First-principles data

BCT-zinc monoxide was studied in PBE, where its average volume per atom equals 13 Å³ per atom. As measured, ZnO (P63mc) has a volume of 11.90 Å³/atom (298 K, diffraction).